Calculated properties

formula; symmetry; measured; method; bulk modulus [GPa]
K2La2Ti3O10; I4/mmm; -; r2SCAN meta-GGA; 116
rhombohedral Cr2 N1 Rh2; R3̄m, No. 166; -; r2SCAN meta-GGA; 213
trigonal Cl6 Ge1 K1 Y1; P3̄1c, No. 163; -; r2SCAN+rVV10; 19
tetragonal Nb8 Sn1; I4/mmm, No. 139; -; r2SCAN meta-GGA; 167
NiMn2S4; Fd-3m; -; r2SCAN meta-GGA; 77
monoclinic Ba3 Pd3 Zn1; C2/m, No. 12; -; r2SCAN meta-GGA; 35
orthorhombic Ca1 La1 Si3; Cmcm, No. 63; -; r2SCAN meta-GGA; 73
Co5Zn; C2/m; -; r2SCAN meta-GGA; 189
tetragonal Cu1 Ir3 Mg4; I4/mmm, No. 139; -; r2SCAN meta-GGA; 135
trigonal In2 O6 Te1; P321, No. 150; -; r2SCAN meta-GGA; 165
rutile VO₂; P4₂/mnm, No. 136; VO2 (monoclinic M1, P21/c): bulk modulus 194 GPa (single crystal, 300 K, single-crystal XRD equation of state); r2SCAN+U; 264
orthorhombic Co1 Ge2 Rh1; Pmc2₁, No. 26; -; r2SCAN meta-GGA; 159
orthorhombic Ag1 As1 Pt1 S2; Cmc2₁, No. 36; -; r2SCAN meta-GGA; 102
CsCuRhF6; Imma; -; r2SCAN meta-GGA; 57
Y2CoMnO6; P21/c; -; r2SCAN+U; 190
rhombohedral Se2 Zr1; R3̄m, No. 166; -; r2SCAN+rVV10; 33
PtIn6Si2O9; Fm-3m; -; r2SCAN meta-GGA; 148
tetragonal CdP₂; -; -; r2SCAN meta-GGA; 62
Ni5SnS2; I4/mmm; -; r2SCAN+rVV10; 64
hexagonal Mn3 V1 Zr2; P6₃/mmc, No. 194; -; r2SCAN meta-GGA; 78
tetragonal B2 Ca1 Co2; I4/mmm, No. 139; -; r2SCAN meta-GGA; 112
tetragonal Mn1 Se1 Te4 Zn4; I4̄, No. 82; -; r2SCAN+rVV10; 53
monoclinic Co2 La8 N1; C2/m, No. 12; -; r2SCAN meta-GGA; 25
orthorhombic Ag1 In5 Y6; Cmmm, No. 65; -; r2SCAN meta-GGA; 64